Computed values

Task: estimate the DFT (PBEsol) result for PbSiGe$_{2}$ [No. 156].
Answer: E$_{form}$ 0.26 eV per atom

Q: What does DFT (PBE) give for Ba2ZrSnO6 [Fm-3m] (-0.75% uniaxial strain along [111])?
A: The elastic strain energy is 0.608 meV atom⁻¹ and the σ (uniaxial, tension positive) is -1.632 GPa.

Task: estimate the DFT (PBE) result for ZnSiN$_{2}$ [No. 156] (+2.4% biaxial strain in the (0001) plane, other dimensions held).
Answer: lowest q = 0 optical phonon frequency ν$_{opt}$ (minus sign if imaginary) 167.5 cm-1

Q: What does optB88-vdW give for WV$_{3}$Si$_{2}$Ge$_{2}$ [No. 6] (+3% shear strain between [010] and [100])?
A: The near-Fermi-level density of states (DOS, window half-width ≈ 0.2 eV) is 0.650 states/eV per atom, the elastic strain energy is -0.016 meV atom⁻¹ and the shearing stress is 0.072 GPa.

Task: estimate the HSE06 hybrid DFT result for an atomically thin sheet of ordered Ge$_{0.5}$Sn$_{0.5}$Se$_{2}$ (on the lattice of ZrSnSe4).
Answer: calculated minimum direct band gap 1.160 eV

Q: What does DFT (PBE) give for wurtzite InSb (-0.8% biaxial strain in the (0001) plane)?
A: The unit cell dimension a is 4.644 angstrom, the cell length c is 7.729 angstrom, the density ρ is 5.443 g cm⁻³, the nearest-neighbor distance averaged over all atoms is 2.857 angstrom, the shortest bond length from In to its first coordination sphere is 2.857 angstrom and the maximum first-shell bond length around indium is 2.877 angstrom.
As measured, InSb (P63mc) has a = 4.571, c = 7.522 Å (nanostructure, X-ray diffraction). As measured, unstrained InSb (cubic -43m, F-43m) has a density of 5770 kg/m³, or 5.77 g/cm³.

Q: What does DFT (PBEsol) give for an atomically thin sheet of RuCoCl$_{6}$?
A: The magnetic moment is 0.12 μB per atom.

Q: What does GW (G0W0 from LDA) give for HfSSe [P2/m] (+1% uniaxial strain along [001])?
A: The calculated minimum direct band gap is 1.163 eV.

Task: estimate the MACE-MPA-0 (machine-learned potential) result for Ta3PbS6 [P63/mcm].
Answer: elastic stiffness coefficient c$_{44}$ 20.46 GPa, Voigt-Reuss-Hill Poisson ratio ν$_{VRH}$ 0.289, longitudinal wave velocity of the polycrystalline aggregate 4.042 km/s, transverse sound velocity v$_{t}$ of the polycrystalline aggregate 2.200 km/s and Debye temperature Θ$_{D}$ from the average sound velocity 258.8 K

Q: What does DFT (PBEsol) give for CeScSi-type GdTiGe?
A: The atomic volume is 20.7 Å3/atom.
Experiment gives GdTiGe (I4/mmm) a volume of 21.43 Å³/atom (diffraction).

Task: estimate the PET-OMat-S (machine-learned potential) result for CuO [P42/mmc].
Answer: lowest q = 0 optical phonon frequency ν$_{opt}$ (minus sign if imaginary) 165.8 cm-1

Task: estimate the r2SCAN meta-GGA result for Mg$_{5}$ZnTe$_{6}$ [No. 157] (on the lattice of ZnCd5Te6).
Answer: nearest-neighbor distance averaged over all atoms 2.770 angstrom and ⟨d⟩ from the Mg site to its 4 NNs 2.830 angstrom

Q: What does DFT (PBEsol) give for VN [No. 225] (at 9 GPa)?
A: The DOS at the Fermi level is 0.820 states/eV per atom and the average electron speed at the Fermi level is 4.668 10⁵ m/s.

Task: estimate the SevenNet-l3i5 (machine-learned potential) result for an atomically thin sheet of ordered W$_{0.5}$Mo$_{0.5}$Te$_{2}$ (-1.5% biaxial strain in its plane).
Answer: elastic strain energy 4.433 meV atom⁻¹ and average in-plane stress (tensile positive) -1.348 N/m

Q: What does DFT (PBE) give for CoCu3Al8 [C2]?
A: The E$_{form}$ is -0.22 eV per atom.

Q: What does DFT (PBEsol) give for GaAlS$_{3}$ [No. 8]?
A: The electron effective mass m* is 0.59 mₑ.